DFT results

Task: estimate the r2SCAN meta-GGA result for NiRu3Al4 (Pmmm).
Answer: shear modulus 121 GPa and Young's modulus 303 GPa

Task: estimate the r2SCAN meta-GGA result for the (121) facet of CuNb2Si2 (No. 71).
Answer: work function 4.3 eV

Task: estimate the Boltzmann equation in r2SCAN+U result for CdCu2O4 (No. 88).
Answer: ratio of the best direction's lattice thermal conductivity to the worst's at 300 K by the Boltzmann equation in r2SCAN+U 1.26, lattice thermal conductivity in its worst direction at 300 K by the Boltzmann equation in r2SCAN+U 8.50 W/(m K), mean width of the phonons, as a share of their frequency, in r2SCAN+U at 300 K 1.5 % and mean lattice thermal conductivity at 300 K by the Boltzmann equation in r2SCAN+U 9.24 W/(m K)

Q: What does r2SCAN meta-GGA give for beta-MoGe2?
A: The volume is 15 Å³ per atom.
As measured, MoGe2 (Pnma) has a volume of 15.65 Å³/atom (diffraction).

Task: estimate the r2SCAN+rVV10 result for LaRhSn (P-62m).
Answer: shear modulus 35 GPa and Young's modulus 95 GPa

Q: What does r2SCAN meta-GGA give for Ba2Ge5Si3O18 (P-6)?
A: The volume is 14 Å³ per atom.

Task: estimate the r2SCAN+U, with HSE06's ε∞ result for MoV3O6 (No. 146).
Answer: largest coupling of a longitudinal thickness vibration 0.7 %, largest longitudinal piezoelectric voltage coefficient 15.4 mV m/N, largest harvesting figure e31,f²/ε 10.7 GPa and largest coupling of a shear thickness vibration 3.9 %

Q: What does HSE06 hybrid DFT give for Nd3NSe3 (No. 62) (remark: 4f levels left out)?
A: The calculated least direct gap is 1.70 eV and the calculated band gap with spin-orbit coupling is 1.64 eV.

Task: estimate the harmonic phonons (r2SCAN+U, with PBEsol+U's Born charges) result for MnCaNaO4 (No. 63).
Answer: lowest optical phonon at Γ (negative if imaginary) by r2SCAN+U -22 cm⁻¹, highest phonon at Γ without the LO shift by r2SCAN+U 872 cm⁻¹, lowest phonon among the waves that double the cell (negative if imaginary) by r2SCAN+U 0 cm⁻¹, most imaginary phonon (negative, or 0 if there is none) by r2SCAN+U -22 cm⁻¹ and top of the phonon spectrum by r2SCAN+U 913 cm⁻¹

Task: estimate the G0W0@r2SCAN result for ZnSr2SbP (No. 36).
Answer: calculated band gap by G0W0 to which the spectrum is moved 0.96 eV and calculated band gap by G0W0 0.96 eV

Task: estimate the r2SCAN+rVV10 result for Cd2HgMgSe4 (No. 121).
Answer: lattice thermal conductivity in its best direction at 300 K by the Boltzmann equation in r2SCAN 1.39 W/(m K)

Task: estimate the r2SCAN+rVV10 result for Ga2Li2GeS6 (No. 43).
Answer: net moment 0.0 μB per atom

Task: estimate the r2SCAN meta-GGA result for CaSr4Ge3 (No. 140).
Answer: volume 32 Å³ per atom

Task: estimate the r2SCAN+rVV10 result for In2Rh3S2 shandite.
Answer: net moment 0.0 μB per atom

Q: What does r2SCAN+rVV10 give for PtZr2Si2 (No. 71)?
A: The energy of formation is -1.1 eV per atom.

Task: estimate the strained cells' stresses (r2SCAN) result for pyrite-type MgSe2 (temperature: 900, bands: hse06, carriers: holes, doping: 19).
Answer: longitudinal modulus, as AMSET was given it 100 GPa